DFT results

- Li7TaO6 (No. 146), +1% equibiaxial strain in (10-10): GLLB-SC hole effective mass m_h* harmonically averaged over directions 1.480 mₑ
- PbGe3O8 (No. 71): PBEsol V/N 11 A^3/atom
- KTaO3 (Pm-3m), -2% biaxial strain in the (110) plane: HSE06 calculated band-gap energy 3.5 eV; vs experiment: KTaO3 (Pm-3m): band gap 3.6 eV (n-type)
- MnPd9Au2 (No. 123): LDA electronic density of states near the Fermi level (within about 0.4 eV) 1.151 states/eV per atom, DOS spin polarization near E_F 10.52 %, maximum local spin moment 3.562 μ_B
- Al6Si5 (No. 167): r2SCAN theoretical density 2.376 g/cm3, average nearest-neighbor distance 2.463 Å, length of lattice vector a 11.29 Å, cell parameter along the c axis 11.48 Å, mean distance between the Si site and its first-shell neighbors 2.526 Å
- BaCaAl4O8 (Pm): HSE06+BSE electron–hole binding energy of the lowest direct excitonic state 0.828 eV, lowest dipole-allowed exciton energy 5.317 eV, reflectivity at 589 nm 9.455 %, 589 nm refractive index 1.888
- β-UCdO4, uniaxial strain ε = +2.4% along [001]: r2SCAN length of lattice vector a 6.826 Å, b-axis lattice constant 6.965 Å, cell parameter along the c axis 3.611 Å, theoretical density 8.017 g/cm3, average nearest-neighbor distance 2.069 Å, shortest bond length from U to its first coordination sphere 1.930 Å; vs experiment: UCdO4 (Cmmm): a = 6.849, b = 7.023, c = 3.514 Å (diffraction, on the paper's own axes)
- Ca2Ta2O7 (Fd-3m), -2% biaxial strain in the (001) plane: HSE06 calculated minimum vertical band gap 3.740 eV, hole effective mass m_h* harmonically averaged over directions 1.629 mₑ, E(ε) − E(0) 11.30 meV/atom, average in-plane stress (tensile positive) -6.894 GPa